Calculated properties

When ordered Al0.25In0.75P0.25As0.75 [Pm, monoclinic] (P = 3 GPa) is calculated with HSE06+D3(BJ), the calculated band gap is 1.28 eV. When Au3Ni [Pm-3m] (on the lattice of Pt3Ni) is calculated with rSCAN, the calculated band gap is 0.00 eV. We ran DFT (PBE) on Ba2Zn3As2O2 [I4/mmm, tetragonal] and found that its calculated band gap is 0.26 eV. We ran GW (G₀W₀@LDA) on HfPtS4 [P2/m, monoclinic] (under biaxial strain of +2.4% in the (100) plane) (remark: doubtful: the step to a band edge, which was taken from another method's bands, may not hold here) and found that its calculated band gap is 1.27 eV. When SiSn [R3m] (-0.75% uniaxial strain along [11-20]) is calculated with DFT (PBE), the calculated band gap is 0.00 eV. We ran revPBE on ZnGeN2 [P21/c] and found that its calculated band gap is 1.73 eV. As measured, ZnGeN2 (Pna21) has a band gap of 3.2 eV (powder, diffuse reflectance at room temperature). When CdHgS2 [P3m1] (+0.8% biaxial strain in the (10-10) plane) is calculated with HSE06@PBE, the calculated band gap is 1.09 eV. When Al3InAs4 [P-43m] (+1% uniaxial strain along [110], other dimensions held) is calculated with HSE06@PBE, the calculated band gap is 1.78 eV. When matlockite-type BaFCl [P4/nmm, tetragonal] (ε_[110] = +1%, uniaxial) is calculated with r2SCAN meta-GGA, the calculated band gap is 6.01 eV. When ordered AlAs0.5Sb0.5 [P-4m2, tetragonal] (under biaxial strain of +2% in the (001) plane) is calculated with WC, the calculated band gap is 0.50 eV. We ran HSE06@PBE on Al6PAs5 [Pm, monoclinic] (under biaxial strain of -1.5% in the (001) plane) and found that its calculated band gap is 1.88 eV. When TiNbB2 [P4/mmm, tetragonal] is calculated with LDA (VWN)+SOC, the calculated band gap is 0.00 eV. When hcp Ni [P63/mmc] is calculated with MS2, the calculated band gap is 0.00 eV. In the lab, Ni (Fm-3m) shows a band gap of 0 eV (a metal, no gap). When Pd6Si2Ge [P-62m, hexagonal] is calculated with PW91, the calculated band gap is 0.00 eV. When BaCl2 (barium chloride) [Pnma, orthorhombic] (under biaxial strain of -3.6% in the (001) plane) is calculated with DFT (PBEsol), the calculated band gap is 4.57 eV. We ran HSE03 on Mg2ScTaO6 [P4/mmm, tetragonal] and found that its calculated band gap is 2.19 eV. When HfSnO4 [R-3m] (at 8 GPa) is calculated with r2SCAN+rVV10, the calculated band gap is 3.19 eV. When FeP2S4 [Pnma, orthorhombic] (P = 3 GPa) is calculated with r2SCAN meta-GGA (remark: doubtful), the calculated band gap is 0.50 eV. When ScSbSeTe2 [C2/m, monoclinic] is calculated with DFT-LDA (remark: doubtful: the gap is so narrow that the bands may be crossed or inverted), the calculated band gap is 0.03 eV. We ran GLLB-SC on Al2Ga2PSb3 [Amm2] and found that its calculated band gap is 0.56 eV. When a sheet of Mo4S3O5 is calculated with PBE0@PBE, the calculated band gap is 2.52 eV. We ran r2SCAN meta-GGA on Mg3P2 (magnesium phosphide) [P-3m1, trigonal] (under biaxial strain of +0.5% in the (0001) plane) and found that its calculated band gap is 1.60 eV. In experiments on unstrained Mg3P2 (Ia-3), the band gap is 1.6 eV (approximate value). We ran DFT (PBEsol) on ordered Ba0.5Sr0.5HfO3 [Amm2, orthorhombic] and found that its calculated band gap is 2.78 eV. We ran PBE0@PBE on BaSnHf2O6 [Amm2, orthorhombic] and found that its calculated band gap is 5.23 eV. When K2Na2OI2 [I4/mmm] (+1.2% biaxial strain in the (001) plane) is calculated with r2SCAN+D3(BJ), the calculated band gap is 1.98 eV. We ran SCAN on ScIn2GaO6 [R-3, rhombohedral] (R-3 ordered phase, 100% dissimilar pairs) and found that its calculated band gap is 2.57 eV. When ordered CdS0.5Se0.5 [P4/nmm, tetragonal] is calculated with DFT (PBE), the calculated band gap is 0.00 eV. We ran DFT (PBE) on Li2TiTeO6 [Pmm2, orthorhombic] and found that its calculated band gap is 0.00 eV. When Li2TiTeO6 (Pnn2) is measured, the band gap is 3.67 eV. When ordered Cs0.5Rb0.5SnCl3 [P4/mmm, tetragonal] is calculated with DFT (PBE), the calculated band gap is 1.01 eV. When Hg2PbSnS4 [Cmmm, orthorhombic] is calculated with DFT (PBE), the calculated band gap is 0.00 eV. When t-zirconia (ε_[001] = +1%, uniaxial) is calculated with r2SCAN meta-GGA, the calculated band gap is 4.73 eV. In the lab, unstrained ZrO2 (tetragonal, P42/nmc) shows a band gap of 5.8 eV. We ran DFT (PBE) on MnFe2CoNi8 [Pmm2] (-0.8% biaxial strain in the (010) plane) and found that its calculated band gap is 0.00 eV.